4H-SnS2 (space group P63mc); HSE06+D3(BJ); calculated band gap: 2.17 eV; vs experimental value: band gap = 2.22 eV (4-layer polytype, optical absorption)
KIBr₂ (space group P6₃/mmc); DD-RSH-CAM; calculated band gap: 4.52 eV
strontium indium germanide (SrInGe) (space group C2/m); HSE; calculated band gap: 0.00 eV
barium zinc phosphide (BaZn₂P₂) (space group Fmmm); HSE; calculated band gap: 0.00 eV
scandium titanium silicide (ScTi₂Si₂) (space group P4/mbm); HSE; calculated band gap: 0.00 eV
HfSe₂I₂ (space group C2/m); r2SCAN+D3(BJ); calculated band gap: 1.54 eV
Cs2TlPO4 (space group Imm2); r²SCAN; calculated band gap: 4.08 eV
titanium niobium molybdenum carbide (Ti₆NbMoC₄) (space group R3m); HSE; calculated band gap: 0.00 eV
ordered BeZnS₁.₂₅Se₀.₇₅ (space group R3m); HISS; calculated band gap: 3.64 eV
SnBrI₃ (space group P2₁), under 3 GPa pressure; CAM-B3LYP; calculated band gap: 4.50 eV
lutetium indium tin oxide (Lu₂InSn₃O₆) (space group C2/m); GGA-PBEsol; calculated band gap: 0.00 eV
PtCd₅ intermetallic (space group Cmmm); r²SCAN; calculated band gap: 0.00 eV